We ran r2SCAN meta-GGA on a MnCoPtAl(1 1 0) slab (space group F-43m) (slab thickness = 4.2 Å) and found that its E_surf is 2.02 J/m^2.
When a neutral N vacancy (site 5 of 7) in In3GaAl3N7 (space group R3m) (42-atom cell) is calculated with r2SCAN meta-GGA, the theoretical largest gap near E_F is 0.945 eV and the theoretical energy gap between occupied and unoccupied states is 0.000 eV.
We ran rVV10 on the neutral N vacancy (V_{N}) in SrTaNO2 (space group I4cm) (40-atom host supercell) (remark: doubtful: the moment doesn't fit the electron count, so bands are partly filled on this k-mesh) and found that its net magnetic moment of the simulation cell (spin only) is 0.778 μB and its largest local magnetic moment (spin contribution) is 0.026 μB.
We ran PET-OMat-S (machine-learned potential) on Co2PtNi (space group I4/mmm) and found that its bulk elastic modulus is 166 GPa.
We ran SevenNet-0 (machine-learned potential) on Pb4O2SBr2 (space group C2/m) and found that its cell volume per atom is 27.1 Å3/atom.
When the (110) surface of TiNi4Al5 (space group P4/mmm) (6.0 Å film) is calculated with HSE06 hybrid DFT, the WF is 4.57 eV.
We ran HSE06 hybrid DFT on a neutral Mg-on-Al antisite (Mg_{Al}) in Mg3Y3Pt2Al (space group P31m) (54-atom host supercell) and found that its density of electronic states g(E) within roughly 0.4 eV on either side of the Fermi level is 0.589 states/eV per atom.
We ran GGA-PBEsol on Cd substituting for Pd (next to 4 Mg and 8 Pd) in MgCoPd6 (space group P4/mmm) (1 in 24) and found that its unit-cell parameter a is 3.867 Å, its c-axis lattice parameter is 7.722 Å, its mean dopant–neighbour distance over the 12 closest atoms is 2.799 Å and its ΔV/V (per-atom volumes) is 0.895 %.
When Sb substituting for Si in SrTiSi2O7 (space group Cmcm) (1 in 8) is calculated with HSE06 hybrid DFT, the theoretical largest gap near E_F is 1.972 eV, the theoretical energy gap between occupied and unoccupied states is 1.972 eV, the net magnetic moment of the simulation cell (spin only) is 1 μB and the largest local magnetic moment (spin contribution) is 0.181 μB.
We ran optB88-vdW on the (10-10) surface of Y6MnSn2 (space group P-62m) (7.0 Å film) (remark: doubtful: it includes the strain energy of another functional's geometry) and found that its E_surf is 1.21 J/m^2.
When PtNi3Al4 (space group I4/mmm) is calculated with GGA-PBEsol, the bulk elastic modulus is 180 GPa.
We ran GGA-PBEsol on the neutral S vacancy (V_{S}) (site 2 of 6) in Mg3Cd2HgS6 (space group Cm) (relative to the pure elements, supercell of 36 atoms) and found that its defect formation enthalpy ΔH_f is 2.28 eV.
We ran r2SCAN meta-GGA on Nb substituting for Ta (site 4 of 4) in Ta4Cr2C3 (space group P3m1) (1 in 16) and found that its unit-cell parameter a is 3.044 Å, its c-axis lattice parameter is 14.01 Å, its mean dopant–neighbour distance over the 3 closest atoms is 2.181 Å and its ΔV/V (per-atom volumes) is 0.083 %.
We ran HSE06 hybrid DFT on post-perovskite MgGeO3 (space group Cmcm) and found that its theoretical largest gap near E_F is 4.803 eV and its theoretical energy gap between occupied and unoccupied states is 4.803 eV. In the lab, MgGeO3 (Pbca) shows an optical gap of 5.68 eV (polycrystal, 295 K, diffuse reflectance).
We ran HSE06 hybrid DFT on a SrCrMn2F8(1 0 0) slab (space group Cmmm) (slab thickness = 10.5 Å) (remark: not the ground state) and found that its largest local magnetic moment (spin contribution) is 4.463 μB.
We ran WC on vanadium on the Mo site in La2MoO6 (space group P2_1/c) (substitution level 1/4) (remark: doubtful: it includes the strain energy of another functional's geometry) and found that its ΔE_sub is 0.48 eV.
When CaMgGe (space group P4/nmm) is calculated with GGA-PBEsol, the G_VRH is 33.20 GPa, the Young's modulus (Voigt–Reuss–Hill average) is 81.06 GPa, the elastic modulus C11 is 93.38 GPa, the elastic modulus C12 is 21.11 GPa, the elastic modulus C13 is 29.67 GPa and the elastic modulus C33 is 87.82 GPa.
We ran DFT-LDA on La2Sc2Bi2P (space group I4/mmm) and found that its density of electronic states g(E) within roughly 0.4 eV on either side of the Fermi level is 0.867 states/eV per atom.
We ran HSE06 hybrid DFT on the (100) surface of Pb4CdS5 (space group Immm) (4.1 Å film) (remark: doubtful: the cells may differ in a second way, such as a distortion that only some of them made, so their differences needn't come from the stated change) and found that its conduction band minimum below the vacuum level is 2.86 eV.
When Ge4Si9C (space group Cm) is calculated with r2SCAN+rVV10+SOC (remark: doubtful: it includes the strain energy of another functional's geometry), the E_form is 0.11 eV/atom.
When Cd on the Li site (Cd_{Li}) in lithium chloride (LiCl) (space group F-43m) (substitution level 1/27) is calculated with r2SCAN meta-GGA, the theoretical largest gap near E_F is 3.899 eV and the theoretical energy gap between occupied and unoccupied states is 0.687 eV. Measurements on undoped LiCl (Fm-3m) find a band gap of 9.5 eV (approximate, exciton absorption not clearly separated, optical absorption).
We ran r2SCAN+rVV10 on Re on the Ta site (Re_{Ta}) in Sr2ScTaO6 (space group C2/m) (substitution level 1/4) and found that its ΔE_sub is 5.67 eV.
When the neutral Pt vacancy (V_{Pt}) (site 4 of 7) in Pt7PdGe2Si6 (space group Pm) (32-atom host supercell) is calculated with HSE06 hybrid DFT, the density of electronic states g(E) within roughly 0.4 eV on either side of the Fermi level is 0.211 states/eV per atom.
We ran r2SCAN meta-GGA on a film with its surfaces parallel to the (100) planes of LaPtRhGe2 (~8 Å thick, indexed on the ordered crystal's axes, outermost Pt replaced by Ru) and found that its WF is 3.83 eV.
When Pb on the Bi site (Pb_{Bi}) (site 1 of 2) in bismuth disulfide (BiS2) (space group C2/m) (substitution level 1/12) is calculated with HSE06+D3(BJ) (remark: doubtful: it includes the strain energy of another functional's geometry), the ΔE_sub is 0.69 eV.
When As on the P site (As_{P}) in SrFe2P4 (space group I4/mmm) (substitution level 1/16) is calculated with HSE06 hybrid DFT, the density of electronic states g(E) within roughly 0.4 eV on either side of the Fermi level is 0.381 states/eV per atom.
When chromium monogermanide (CrGe) (space group P6/mmm) is calculated with GGA-PBEsol, the E_form is -0.05 eV/atom.
We ran r2SCAN+D3(BJ)-ATM on Rb4IrO4 (space group I4/m) (remark: not the ground state) and found that its largest local magnetic moment (spin contribution) is 1.365 μB.
We ran DFT-LDA on a BeZnSn2As4(1 0 0) slab (space group I-4) (slab thickness = 5.7 Å) and found that its conduction band minimum below the vacuum level is 4.27 eV.
We ran HSE06 hybrid DFT on P on the N site (P_{N}) in antiperovskite Sr3NBi (substitution level 1/7) and found that its theoretical largest gap near E_F is 0.935 eV and its theoretical energy gap between occupied and unoccupied states is 0.935 eV. Experimentally, undoped Sr3NBi (Pm-3m) has a band gap of 0.89 eV (powder, diffuse reflectance).
We ran HSE06 hybrid DFT on a MgYPt2Si2(11-20) slab (space group P-3m1) (slab thickness = 6.3 Å) (remark: doubtful) and found that its density of electronic states g(E) within roughly 0.2 eV on either side of the Fermi level is 0.396 states/eV per atom.
We ran vdW-DF on a Sc2PtSn(1 1 0) slab (space group P4/mmm) (slab thickness = 6.9 Å) (remark: doubtful: it includes the strain energy of another functional's geometry) and found that its E_surf is 0.88 J/m^2.